With DFT-PBEsol, we obtain for RhPd₄Ni₄ (space group I4/mmm) (remark: without LO-TO splitting) a highest optical phonon frequency at Γ of 247 cm⁻¹. Calculations on Mg₃Y₃Zn₂Al (space group P-62m) with DFT-r2SCAN yield a V/N of 23.1 Å³ per atom. With vdW-DF3-opt2, we obtain for PdNb₂S₄Se₂ (space group C2/m) an electronic density of states near the Fermi level (within about 0.2 eV) of 0.175 states/eV per atom. With r2SCAN+rVV10, we obtain for Hf₆MnZn₅ (space group Immm) an electronic density of states near the Fermi level (within about 0.4 eV) of 0.421 states/eV per atom. Calculations on the neutral barium vacancy in BaNbNiAs₂ (space group I-4m2) (25-atom supercell) with DFT-HSE06 yield an electronic density of states near the Fermi level (within about 0.4 eV) of 0.420 states/eV per atom. With DFT-HSE06, we obtain for a zinc atom occupying a germanium lattice site (site 3 of 3) in ordered SrSi₀.₂₅Ge₀.₇₅ (space group Pmm2) (sublattice concentration 1/12) an electronic density of states near the Fermi level (within about 0.4 eV) of 0.241 states/eV per atom. With TASK, we obtain for the (010) surface of ScInN2 (space group Pmc21) (6.1 Å film) an IP of 5.17 eV. With PET-OMAD-S (machine-learned potential), we obtain for a tungsten atom occupying a calcium lattice site in infinite-layer CaCuO₂ (sublattice concentration 1/8) a ΔE_sub of 3.11 eV. Calculations on Ir6Fe3Ni5 (space group Amm2) with DFT-r2SCAN yield an electronic density of states near the Fermi level (within about 0.4 eV) of 0.862 states/eV per atom, a spin polarisation near the Fermi level of -14.04 % and a max. atomic spin moment ms of 3.223 Bohr magnetons. With DFT-PBEsol, we obtain for a neutral Mg vacancy in MgCrPd6 (space group P4/mmm) (32-atom cell, from the pure elements) a ΔEf of 3.34 eV. Calculations on a neutral K vacancy (10-fold site) in K3OBr (space group P4/mbm) (30-atom cell, from the pure elements) with MACE-MPA-0 (machine-learned potential) yield a ΔEf of 0.96 eV. Calculations on NpAs₂ (space group P4/nmm) with DFT-r2SCAN yield an electronic density of states near the Fermi level (within about 0.2 eV) of 0.589 states/eV per atom, a spin polarisation near the Fermi level of 52.66 % and a max. atomic spin moment ms of 3.126 Bohr magnetons. Measurements on it find an ordered moment of 1.45 μB (ZrSiS type, for Np). With DFT-HSE06, we obtain for Ta₈VMo (space group Cm) a V/N of 17.3 Å³ per atom. With PET-OMat-S (machine-learned potential), we obtain for the (100) surface of Ag3In (space group Pmmn) (7.1 Å film) a surface formation energy of 0.61 J/m^2. Calculations on a neutral gallium antisite on the rhodium site (4-fold site) in Ca₂Rh₃NiGa₄ (space group P-4m2) (30-atom supercell) with r2SCAN+SOC yield an electronic density of states near the Fermi level (within about 0.4 eV) of 0.455 states/eV per atom. With SevenNet-l3i5 (machine-learned potential), we obtain for a neutral Cu interstitial in ZnSnO3 (space group R32) (40-atom cell, from the pure elements) a ΔEf of 2.43 eV. Calculations on Si₃Te₄ (space group C2/m) with DFT-r2SCAN yield a mean separation ⟨d⟩ between silicon and its 6 closest neighbors of 2.841 Å. With DFT-HSE06, we obtain for Nb₄Fe₂NiPtSn₄ (space group I-4) a K0 of 175 GPa. With DFT-PBEsol, we obtain for a neutral Ba-on-Ag antisite (site 2 of 3) in Ba2Ag4Sn3Bi (space group P-4m2) (30-atom cell, from the pure elements) (remark: doubtful) a ΔEf of 1.02 eV. Calculations on a CaPtGeSi₂(100) slab (space group I4mm) (film thickness 6.4 Å) with r2SCAN+SOC yield a WF of 4.22 eV. With PBEsol+SOC, we obtain for a CuMoO₄-III(010) slab (space group P-1) (film thickness 4.8 Å) (remark: not the ground state) a net magnetic moment μ of 0.16 Bohr magnetons per atom. With MS-B86bl, we obtain for TiW₂Mo₄Al (space group R-3m) an electronic density of states near the Fermi level (within about 0.4 eV) of 0.787 states/eV per atom. With SCAN+rVV10, we obtain for an oxygen atom occupying a nitrogen lattice site in LaNiSiN (space group P4/nmm) (sublattice concentration 1/8) an electronic density of states near the Fermi level (within about 0.4 eV) of 0.436 states/eV per atom. With DFT-r2SCAN, we obtain for Sr substituting for Y (next to 1 Ni and 6 Pt) in Y3Pt2Ni (space group P21/m) (1 in 12) an a-axis lattice constant of 5.606 Å, a b lattice parameter of 4.313 Å, a c of 10.91 Å, a mean distance between the dopant and its 7 nearest neighbours of 3.066 Å and a relative variation of the volume per atom of 1.559 %. With DFT-r2SCAN, we obtain for a triclinic CuWO₄(100) slab (space group P-1) (film thickness 4.6 Å) (remark: not the ground state; doubtful: differences from other cells or methods may come from unequal k-meshes, smearings or other settings) a max. atomic spin moment ms of 0.278 Bohr magnetons. Calculations on RbHg2InTe4 (space group I222) with r2SCAN+D3(BJ)+SOC yield an electron band mass of 0.26 m_0. Calculations on a vanadium atom occupying a titanium lattice site in Rb₂Cu₂TiS₄ (space group P4₂/mcm) (sublattice concentration 1/4) with DFT-HSE06 (remark: doubtful) yield a calculated largest spacing between adjacent energy levels near the Fermi level of 1.810 eV. In experiments on undoped Rb2Cu2TiS4 (P42/mcm), the optical gap is 2.19 eV (at an unstated temperature, from optical measurements). Calculations on La₂Co₄SiGeN₂ (space group Amm2) with DFT (LDA) yield an electronic density of states near the Fermi level (within about 0.4 eV) of 0.895 states/eV per atom, a spin polarisation near the Fermi level of -1.87 % and a max. atomic spin moment ms of 0.435 Bohr magnetons. With DFT-r2SCAN, we obtain for AgAu3Ga3 (space group Fmm2) a V/N of 17.4 Å³ per atom. With DFT-r2SCAN, we obtain for the (100) surface of Ta6VFe (space group I4/mmm) (6.7 Å film) a WF of 4.75 eV. Calculations on Mg₂CoAs₂O₈ (space group P-1) with HSEsol yield a net magnetic moment μ of 0.23 Bohr magnetons per atom. Calculations on the neutral nickel vacancy (site 1 of 2) in Ni₂GaGeO₆ (space group R3) (40-atom supercell) with PBEsol+DMFT yield a largest screened d-shell local moment in the paramagnetic phase of 1.800 Bohr magnetons and a max. instantaneous d moment of 1.852 Bohr magnetons.